Simulation summary

According to HSE06, an As-for-Bi substitution in tetradymite-type Bi$_{2}$Se$_{2}$Te (site fraction 1/14) has a computed largest eigenvalue gap in the neighborhood of the Fermi level of 1.326 eV and a computed E$_{LUMO}$ − E$_{HOMO}$ of 1.326 eV. Measurements on undoped Bi2Se2Te (alloy, R-3m) find a band gap of 0.25 eV (ARPES at 10-80 K).

At the HSE06 level, a Bi-for-S substitution (next to 1 Cd and 3 Mg) in Mg$_{3}$Cd$_{4}$S$_{4}$Se$_{3}$ (space group P1) (site fraction 1/8) shows a computed largest eigenvalue gap in the neighborhood of the Fermi level of 0.976 eV, a computed E$_{LUMO}$ − E$_{HOMO}$ of 0.976 eV, a net μ$_{spin}$ per cell of 1 Bohr magnetons and a maximum site-projected spin moment of 0.355 Bohr magnetons.

At the DD-PBE0 level, a Pb-for-Si substitution in orthorhombic MgSiO$_{3}$ perovskite (12.5% Pb substitution) shows a computed largest eigenvalue gap in the neighborhood of the Fermi level of 6.707 eV and a computed E$_{LUMO}$ − E$_{HOMO}$ of 6.707 eV. Measurements on undoped MgSiO3 (enstatite, Pbca) find a band gap of 8.8 eV (300 K, normal-incidence specular reflectance).

At the r2SCAN+rVV10 level, AgSnAsTe3 (space group P21/m) shows a computed largest eigenvalue gap in the neighborhood of the Fermi level of 0.473 eV and a computed E$_{LUMO}$ − E$_{HOMO}$ of 0.473 eV.

According to HSE06, Ru substituting for Zn (site 5 of 8) in ZnS (space group P3m1) (1 in 24) (remark: doubtful) has a computed largest eigenvalue gap in the neighborhood of the Fermi level of 0.771 eV. Measurements on undoped ZnS (sphalerite, F-43m) find a band gap of 3.6 eV (at Γ).

At the HSE06 level, a Pd-for-Ag substitution in CaAg$_{2}$O$_{4}$ (space group I4$_{1}$/a) (site fraction 1/8) shows a computed largest eigenvalue gap in the neighborhood of the Fermi level of 1.750 eV, a computed E$_{LUMO}$ − E$_{HOMO}$ of 1.750 eV, a net μ$_{spin}$ per cell of 1 Bohr magnetons and a maximum site-projected spin moment of 0.495 Bohr magnetons.

At the ωB97X level, a neutral O monovacancy (site 4 of 4) in CdZn$_{6}$O$_{7}$ (space group Imm2) (supercell size: 28 atoms) shows a computed largest eigenvalue gap in the neighborhood of the Fermi level of 6.484 eV and a computed E$_{LUMO}$ − E$_{HOMO}$ of 6.484 eV.

According to r2SCAN+rVV10, a Ge-for-Pb substitution in tetragonal PbTiO$_{3}$ (site fraction 1/8) has a computed largest eigenvalue gap in the neighborhood of the Fermi level of 1.832 eV and a computed E$_{LUMO}$ − E$_{HOMO}$ of 1.832 eV.

According to CAM-B3LYP, Mg2Ac4Ni2O11N (space group Pm) (far pair) has a computed largest eigenvalue gap in the neighborhood of the Fermi level of 4.700 eV, a computed E$_{LUMO}$ − E$_{HOMO}$ of 4.700 eV, a net μ$_{spin}$ per cell of 2 Bohr magnetons and a maximum site-projected spin moment of 0.714 Bohr magnetons.

At the DD-r2SCANH level, an Al-for-Ge substitution in YMnGeO$_{5}$ (space group P$\bar{1}$) (site fraction 1/4) shows a computed largest eigenvalue gap in the neighborhood of the Fermi level of 2.917 eV, a computed E$_{LUMO}$ − E$_{HOMO}$ of 2.917 eV, a net μ$_{spin}$ per cell of 1 Bohr magnetons and a maximum site-projected spin moment of 3.458 Bohr magnetons.

According to HISS, a freestanding sheet of UO$_{2}$F$_{2}$ has a computed largest eigenvalue gap in the neighborhood of the Fermi level of 6.451 eV and a computed E$_{LUMO}$ − E$_{HOMO}$ of 6.451 eV.

At the PBEsol level, Be$_{3}$ZnTe$_{4}$ (space group P$\bar{4}$3m) shows a computed largest eigenvalue gap in the neighborhood of the Fermi level of 1.808 eV and a computed E$_{LUMO}$ − E$_{HOMO}$ of 1.808 eV.

At the LC-ωPBE level, Al$_{6}$N$_{3}$P$_{2}$As (space group Pm) shows a computed largest eigenvalue gap in the neighborhood of the Fermi level of 4.924 eV and a computed E$_{LUMO}$ − E$_{HOMO}$ of 4.924 eV.

According to HSE06, a Mn-for-Ag substitution in MgAg$_{2}$SnSe$_{4}$ (space group I$\bar{4}$2m) (site fraction 1/10) has a computed largest eigenvalue gap in the neighborhood of the Fermi level of 0.713 eV, a net μ$_{spin}$ per cell of 6 Bohr magnetons and a maximum site-projected spin moment of 4.470 Bohr magnetons.

At the PBEsol level, a Sr-for-Pb substitution (site 3 of 3) in Pb$_{3}$HfZr$_{2}$O$_{9}$ (space group P3m1) (site fraction 1/9) shows a computed largest eigenvalue gap in the neighborhood of the Fermi level of 3.214 eV and a computed E$_{LUMO}$ − E$_{HOMO}$ of 3.214 eV.

According to HSE06, Au substituting for Ni in Ni2VPO7 (space group Cm) (1 in 6) has a computed largest eigenvalue gap in the neighborhood of the Fermi level of 1.851 eV, a computed E$_{LUMO}$ − E$_{HOMO}$ of 1.851 eV and a maximum site-projected spin moment of 1.771 Bohr magnetons.